{"compound": "NbO2", "space_group": "P42/mnm", "system": "on the lattice of TiO2", "method": "DFT-r2SCAN", "calculated energy band gap [eV]": 0.00, "experiment": "unstrained NbO2 (I41/a): band gap 0.88 eV"}
{"compound": "ordered Ge₀.₂Si₀.₈", "space_group": "No. 12", "method": "DFT-r2SCAN", "calculated energy band gap [eV]": 0.74, "experiment": "Ge0.2Si0.8 (alloy, amorphous): optical gap 1.62 eV (film, hydrogenated (a-Si1-xGex:H), glow discharge)"}
{"compound": "SnPbSi₂O₈", "space_group": "No. 35", "method": "DD-RSH-CAM", "calculated energy band gap [eV]": 3.52}
{"compound": "La2NiSb", "space_group": "Amm2", "system": "on the lattice of Sc2NiSb", "method": "DFT-HSE06", "calculated energy band gap [eV]": 0.00}
{"compound": "InGaV2As4", "space_group": "Amm2", "method": "DFT-HSE06", "remark": "doubtful", "calculated energy band gap [eV]": 0.80}
{"compound": "Heusler TiRu2Al", "space_group": "Fm-3m", "method": "r2SCAN+SOC", "calculated energy band gap [eV]": 0.00}
{"compound": "PbMnBr₂I₂", "space_group": "No. 12", "system": "on the lattice of PbCdBr2I2", "method": "PBEsol+DMFT", "calculated energy band gap [eV]": 3.01}
{"compound": "CsKPdC₂", "space_group": "No. 156", "method": "MS2", "calculated energy band gap [eV]": 1.71}
{"compound": "ordered Ge₀.₂₅Si₀.₇₅", "space_group": "No. 122", "system": "+3% uniaxial strain along [100], other dimensions held", "method": "GFN1-xTB (tight binding)", "calculated energy band gap [eV]": 0.34}
{"compound": "AgTlSe", "space_group": "No. 62", "system": "-2.4% biaxial strain in the (010) plane", "method": "DD-r2SCANH", "calculated energy band gap [eV]": 1.08}
{"compound": "BaSr2CaTe4", "space_group": "P2/m", "system": "-0.5% biaxial strain in the (100) plane", "method": "DFT-HSE06", "calculated energy band gap [eV]": 2.35}
{"compound": "ordered In₀.₅Ga₀.₅P₀.₅Sb₀.₅", "space_group": "No. 25", "system": "+2% biaxial strain in the (100) plane", "method": "HSE12", "calculated energy band gap [eV]": 0.25}
{"compound": "bismuth oxytelluride (Bi₂O₂Te)", "space_group": "No. 139", "method": "DFT-HSE06", "calculated energy band gap [eV]": 0.32}
{"compound": "SiC", "space_group": "P42/mnm", "system": "+1.6% biaxial strain in the (001) plane, other dimensions held", "method": "r2SCANh", "calculated energy band gap [eV]": 3.04, "experiment": "unstrained SiC (hexagonal, P63mc): band gap 2.86 eV (single crystal, 300 K, indirect, optical absorption)"}
{"compound": "AsF₄", "space_group": "No. 1", "system": "at 4.5 GPa", "method": "GW (G0W0 from r2SCAN)", "calculated energy band gap [eV]": 8.00}
{"compound": "magnesium telluride (MgTe)", "space_group": "No. 225", "method": "DFT-PBEsol", "calculated energy band gap [eV]": 0.45, "experiment": "MgTe (F-43m): band gap 3.6 eV"}
{"compound": "Hf2ZrIr6Pt3", "space_group": "C2/m", "system": "+1.5% biaxial strain in the (001) plane", "method": "HSEsol", "calculated energy band gap [eV]": 0.00}
{"compound": "Cs₄H₂ClBr", "space_group": "No. 10", "system": "at 6 GPa", "method": "mBEEF", "calculated energy band gap [eV]": 3.74}
{"compound": "La₂AgCuSi₂", "space_group": "No. 187", "method": "DFT-HSE06", "calculated energy band gap [eV]": 0.00}
{"compound": "MgBeSe₂", "space_group": "No. 122", "method": "DD-RSH-CAM", "calculated energy band gap [eV]": 4.20}
{"compound": "hafnium ditelluride (HfTe₂)", "space_group": "No. 186", "system": "at 4.5 GPa", "method": "HSE06+D3(BJ)", "calculated energy band gap [eV]": 0.00}
{"compound": "Al2BP3", "space_group": "I-4m2", "method": "DFT-r2SCAN", "calculated energy band gap [eV]": 1.18}
{"compound": "Sr₃ZnCuO₅", "space_group": "No. 44", "method": "DFT-HSE06", "calculated energy band gap [eV]": 0.00}
{"compound": "ordered Ga₀.₆Al₀.₄Bi", "space_group": "No. 119", "method": "DFT (LDA)", "calculated energy band gap [eV]": 0.00}